PtCoSi2 (Pmm2) by DFT (PBE) -> atomic volume 13.1 Å3/atom
stranskiite (Zn2CuAs2O8), +2.25% biaxial strain in the (010) plane by MACE-MPA-0 (machine-learned potential) -> atomic volume 13.1 Å3/atom; vs experiment: unstrained Zn2CuAs2O8 (P-1): volume = 12.04 Å³/atom (diffraction)
Mo4S5Se3 (P3m1), -1.2% biaxial strain in the (0001) plane by GFN1-xTB (tight binding) (remark: doubtful: it relaxed to a cell whose proportions differ from the given one's by over 8%) -> atomic volume 18.4 Å3/atom
MgCdBr2I2 (Pmm2) by DFT (LDA) -> atomic volume 33.9 Å3/atom